RuIr in R-3m, (11-20) surface plane, 6.8 Å film
functional: PBE
mean distance to the closest neighbouring atom: 2.595 Å
slab thickness between the outermost nuclei: 5.161 Å
shortest interatomic distance: 2.579 Å

IrNi3GeSi3 in Pm
functional: PBEsol
formation energy per atom: -0.56 eV atom⁻¹

WCoCuAl in P4mm, (110) surface, 7.9 Å film
functional: r²SCAN+rVV10
remark: doubtful
electron work function: 4.52 eV

KLi4NbO5 in P-1
functional: MACE-MPA-0 (machine-learned potential)
volume: 11.5 Å³/atom

LiFeF4 in Cmmm
functional: PBE
remark: not the ground state
shear modulus (VRH average): 29.67 GPa
Hill-averaged Young's modulus: 74.99 GPa
maximum local spin moment: 4.165 Bohr magnetons
isotropic Poisson ratio (VRH): 0.264
isotropic aggregate V_P: 5.247 km s⁻¹
transverse wave speed c_T in a polycrystalline solid: 2.971 km s⁻¹

RbSrAu10 in P6/mmm
functional: r²SCAN
theoretical density: 13.73 g/cm3
mean distance to the closest neighbouring atom: 2.897 Å
lattice parameter a: 5.724 Å
unit-cell parameter c: 9.134 Å
mean bond length at the Rb site for 18-fold coordination: 3.546 Å
mean bond length at the Sr site for 18-fold coordination: 3.539 Å

Li2MnO2 in P-3m1
functional: MACE-MPA-0 (machine-learned potential)
volume: 9.7 Å³/atom
experiment: volume = 9.38 Å³/atom (diffraction)

ordered Zr0.5Ti0.5O2 in I4_1/a, (001) surface plane, 5.2 Å film
functional: PBE
EA: 4.13 eV

ThRu2B2 in Fddd
functional: TPSS
electronic DOS in a window of about ±0.4 eV centered on the Fermi energy: 0.359 states/eV per atom

Cu6SeS5 in P3m1
functional: LDA
electronic DOS in a window of about ±0.4 eV centered on the Fermi energy: 0.311 states/eV per atom

zinc-blende ScN in F-43m
functional: PBEsol
calculated E_gap: 2.37 eV
experiment: ScN (Fm-3m): band gap = 0.9 eV

BaFe2Al9 in P6/mmm, Mn substituting for Fe, 1 in 4
functional: LAK
electronic DOS in a window of about ±0.4 eV centered on the Fermi energy: 0.346 states/eV per atom
electron spin polarization in an energy window around E_F: -41.13 %
total spin magnetic moment of the cell: 4.64 Bohr magnetons
maximum local spin moment: 2.599 Bohr magnetons

ZrTiSe4 in P2/m, neutral Se vacancy (next to 2 Ti and 1 Zr), under +2.4% of biaxial strain in the (100) plane, 24-atom cell
functional: PBE+D3(BJ)
avg. 1NN radial relaxation around the defect (+ outward, − inward): 0.381 Å
maximum host-atom displacement Δr_max: 0.397 Å

SnGeSi2O8 in Imm2, neutral Si monovacancy (V(Si)) (site 1 of 2), 36-atom cell, from the pure elements
functional: MACE-MPA-0 (machine-learned potential)
ΔE_f: 12.93 eV

HfMoN2 in P-6m2
functional: PBEsol
remark: without LO-TO splitting
ω_max(Γ): 538 cm^-1

HfRe2 in P63/mmc, (10-10) surface, 9.0 Å film
functional: optB88-vdW
remark: doubtful: it includes the strain energy of another functional's geometry
surface energy σ: 3.09 J/m^2